Calculated properties

HSE06 gives BaSiO₃ (#62) a theoretical lowest direct bandgap of 5.81 eV. r2SCAN gives Mn₂FeNi (#123) a D_calc of 7.73 g/cm³, a decomposition energy (negative if stable) of 83 meV atom⁻¹, an E_coh per atom of 4.01 eV atom⁻¹ and an electronic density of states at the Fermi level N(EF) of 0.45 per eV per atom. r2SCAN gives Li₂OsZn₃ (#164) a theoretical band gap of 0.0 eV. DD-r²SCANH with spin-orbit coupling gives RbAlF₄ (#127) a smallest vertical gap relative to the band gap Eg, both from DD-r2SCANH of 0.17 eV. r²SCAN+U gives LiFeF₆ (#102) (remark: the magnetic order is undecided) a total magnetic moment per atom of 0.4 μ_B/atom. PBE0 gives SrHg₃F₈ (#221) an E_form of -2.1 eV atom⁻¹. r2SCAN gives Cu₂CdO₂ (#141) a D_calc of 7.01 g/cm³ and an E_coh per atom of 3.62 eV atom⁻¹. r²SCAN+U gives FeMoO₄Cl (#129) a highest magnetic moment on any atom of 3.93 Bohr magnetons, a saturation magnetisation μ_0M_s of 0.00 T and an energy of the lowest non-ferromagnetic order relative to the ferromagnetic state of -19 meV per magnetic atom. r2SCAN predicts that Th₃Re₅Si₅ (#38) has a D_calc of 12.02 g/cm³, a decomposition energy (negative if stable) of 51 meV atom⁻¹, an E_coh per atom of 6.56 eV atom⁻¹ and an electronic density of states at the Fermi level N(EF) of 0.39 per eV per atom. r²SCAN+rVV10 gives Tl₂Te (#164) a mean atomic volume of 35 Å^3/atom. Experimentally, Tl2Te (C2/c) has a volume of 32.68 Å³/atom (293 K, diffraction). r2SCAN gives Ge3N4 (C2/m) a mean atomic volume of 11 Å^3/atom. PBE gives EuReMnB₆ (#44) a bulk elastic modulus of 223 GPa.